## NiMnSe2 (space group Pmma)
r2SCAN+rVV10 results
volume per atom: 17.7 A^3/atom

## Cr3Sb2AsO12 (space group Cmmm)
r2SCAN+U results
volume per atom: 10.4 A^3/atom

## ZrHgGa (space group Cmmm)
r2SCAN results
volume per atom: 19.8 A^3/atom

## VMnBe4 (space group F-43m)
r2SCAN results
volume per atom: 9.4 A^3/atom

## RbScCl2F2 (space group P4/mmm)
r2SCAN results
volume per atom: 23.2 A^3/atom

## Na3GdCl6 (space group R-3)
PBE results
volume per atom: 28.0 A^3/atom

## K2YGaTe4 (space group I-4)
r2SCAN results
volume per atom: 41.0 A^3/atom

## KLu(CO3)2 (space group C2/c)
PBE0 results
volume per atom: 12.8 A^3/atom

## CrB2O4 (space group P21/c)
r2SCAN+U results
volume per atom: 9.8 A^3/atom

## KPuO2(CO3) (space group P6_3/mmc)
r2SCAN results
volume per atom: 13.9 A^3/atom
expt.: volume = 13.78 Å³/atom (diffraction)

## YRe4Al8 (space group I4/mmm)
r2SCAN results
volume per atom: 16.2 A^3/atom

## KCdCrO3 (space group P3m1)
r2SCAN results
volume per atom: 12.7 A^3/atom

## Ba3MnFe2O9 (space group P6_3mc)
r2SCAN results
volume per atom: 12.6 A^3/atom

## BiSi2BO4(BO3)2 (space group C2)
r2SCAN results
volume per atom: 12.7 A^3/atom

## ThMn2Si2 (space group I4/mmm)
r2SCAN+rVV10 results
volume per atom: 17.5 A^3/atom
expt.: volume = 16.97 Å³/atom (diffraction)

## CsTi2As2 (space group I4/mmm)
r2SCAN results
volume per atom: 28.1 A^3/atom